First-principles data

1. WSnO5 [I4mm, No. 107]: GGA-PBEsol formation energy per atom -1.74 eV per atom
2. H3GaO3 [P21/c, No. 14]: PBE+D3(BJ) calculated energy gap 4.06 eV
3. InScO3 [I4/mcm, No. 140]: GGA-PBEsol directional harmonic mean hole mass ⟨1/mh*⟩⁻¹ 0.762 m0
4. TiCuO2 [R-3m, No. 166], +1.5% biaxial strain in the (0001) plane: PET-OMat-S (machine-learned potential) strain energy 2.580 meV/atom, mean in-plane stress σ∥ (positive = tensile) 2.342 GPa
5. HgAuLu6 [Pm-3, No. 200]: revPBE mean density of states in a window of roughly ±0.2 eV centred on EF 1.127 states/eV per atom
6. zinc-blende gallium bismuthide [F-43m, No. 216], +1.6% uniaxial strain along [001], other dimensions held: PBEsol+D3(BJ) (remark: doubtful: the k-mesh, or the interpolation on it, may be too coarse) mean density of states in a window of roughly ±0.2 eV centred on EF 0.091 states/eV per atom
7. Al3GaN4 [P-43m, No. 215]: SCAN volume per atom 10.7 Å^3/atom
8. Si4CSn3 [Pm, No. 6], +3% uniaxial strain along [010], other dimensions held: r²SCAN calculated energy gap 0.00 eV
9. PbZrSr2O6 [P4/mmm, No. 123]: GGA-PBEsol (remark: doubtful) directional harmonic mean hole mass ⟨1/mh*⟩⁻¹ 1.206 m0
10. face-centered cubic gold: LDA volume per atom 16.5 Å^3/atom [lab value: volume 16.96 Å³/atom (diffraction)]
11. hafnium nitride [P63/mmc, No. 194], -0.8% uniaxial strain along [0001]: r²SCAN mean density of states in a window of roughly ±0.2 eV centred on EF 0.232 states/eV per atom, strain energy 1.409 meV/atom, σ (uniaxial, tension positive) -4.615 GPa
12. NiCoRu [P3m1, No. 156]: GGA-PBE unscreened plasma frequency along c 4.599 eV, directionally averaged resistivity–mean free path product 5.514 10⁻¹⁶ Ω m², in-plane ρ0 × λ (⊥ c) 4.580 10⁻¹⁶ Ω m², out-of-plane (c-axis) ρλ product 9.315 10⁻¹⁶ Ω m²
13. Al4ScYN6 [Cm, No. 8], +1.5% biaxial strain in the (001) plane, other dimensions held: SCAN directional harmonic mean hole mass ⟨1/mh*⟩⁻¹ 0.490 m0
14. In2Te3, sheet, on the lattice of Sb2Te3: GGA-PBE conduction-band effective mass 0.17 m0
15. CdHgSe2 [P-4m2], -4.5% biaxial strain in the (001) plane: r2SCAN+rVV10 calculated energy gap 0.00 eV
16. zinc-blende aluminum antimonide: PET-MAD-S 1.6 (machine-learned potential) B0 51 GPa [lab value: bulk modulus 58.2 GPa (zincblende)]
17. WTaSi4 [Cmmm, No. 65]: GGA-PBE formation energy per atom -0.37 eV per atom
18. Si5GeN8 [Pm], +1.5% biaxial strain in the (001) plane: GGA-PBE volume per atom 11.2 Å^3/atom
19. strontium disilicide [P6/mmm, No. 191]: PBE+D3(BJ) (remark: doubtful) mean density of states in a window of roughly ±0.2 eV centred on EF 0.556 states/eV per atom
20. MoZrCN [P-3m1, No. 164]: GGA-PBEsol formation energy per atom -0.54 eV per atom
21. Mo3NbSSe7 [P3m1, No. 156]: PBE+D3(BJ) mean density of states in a window of roughly ±0.4 eV centred on EF 0.217 states/eV per atom
22. B2NP [Amm2], at 1 GPa: r2SCAN+D3(BJ) longest center-to-vertex distance in the N coordination polyhedron 1.585 angstrom, relative volume variation -3.204 %
23. SiGe [Pmna]: PW91 volume per atom 22.1 Å^3/atom
24. zinc telluride [P6422, No. 181], +1.5% biaxial strain in the (0001) plane: LDA volume per atom 25.1 Å^3/atom [lab value: unstrained ZnTe (F-43m): volume 28.22 Å³/atom (diffraction)]